Compound	Symmetry	Case	measured	Method	Remark	Calculated direct gap E$_g$,dir [eV]
strontium niobium nitride Sr$_2$NbN$_3$	#15	(001) surface, 18.7 Å film	-	PBEsol	-	1.930
CdHg2Se2Te	Cmc21	(110) surface, 19.8 Å film	-	HSE06	-	1.022
Sr2Au2PAs	P-6m2	(11-20) surface, 11.0 Å film	-	sX-LDA	-	0.238
vanadium molybdenum oxide V$_2$MoO$_6$	#136	-	-	HISS	doubtful	0.417
platinum tin selenide PtSnSe	-	film, in (100) orientation,, about 9 Å thick, with Si for the outermost Sn	-	HISS	-	0.776
ordered AlP$_{0.5}$Sb$_{0.5}$	#122	(110) surface, 8.2 Å film	-	HSE06	-	1.833
Ga3BN3P	P3m1	(11-20) surface, 6.4 Å film	-	HISS	-	2.620
rubidium lithium tin chloride RbLiSnCl$_6$	#149	(11$\bar{2}$0) surface, 6.5 Å film	-	PBEsol	-	2.934
SrCuInSe3	P21/m	(010) surface, 8.1 Å film	-	PBEsol	-	1.226
copper mercury indium sulfide Cu$_2$HgIn$_2$S$_5$	#8	(010) surface, 7.9 Å film	-	HSE06	-	1.503
barytocalcite Ba$_{0.5}$Ca$_{0.5}$CO$_3$	-	(010) surface, 7.8 Å film	-	HSE06	-	5.435
Ga4Se3S	Pmc21	sheet, 1 layer	-	HISS+SOC	-	3.318
LaTaN$_2$O	#57	(010) surface, 5.6 Å film	bulk LaTaN2O (alloy, Imma): band gap 2.0 eV (optical measurement)	TM	-	2.220
barium chromium oxide BaCrO$_4$	#63	(100) surface, 7.7 Å film	bulk BaCrO4 (Pnma): band gap 2.63 eV	HSE06	-	4.423
monoclinic HfO$_2$	-	(100) surface, 15.1 Å film	bulk HfO2 (monoclinic, P21/c): smallest direct gap 5.61 eV (powder, 300 K, diffuse reflectance)	HSE06	-	5.339
Ba-Zn-Sn compound BaZnSn	#194	(11$\bar{2}$0) surface, 4.6 Å film	-	HSE06	-	0.947